Computed values

At the GGA-PBEsol level, orthorhombic PtSi (Pnma) (compare: elements) shows a volume in PBEsol of 14.89 Å³ per atom and a formation energy in PBEsol of -0.734 eV per atom. Measurements on it find a volume of 14.79 Å³/atom (diffraction) and a formation enthalpy of -120 kJ/mol, or -0.62 eV/atom (298.15 K).

According to GGA-PBEsol, monoclinic Al₂Y₄O₉ (P2₁/c) (compare: mixture) has a volume in PBEsol of 13.42 Å³ per atom and a formation energy in PBEsol of -3.460 eV per atom. As measured, it has a volume of 13.60 Å³/atom (293 K, diffraction).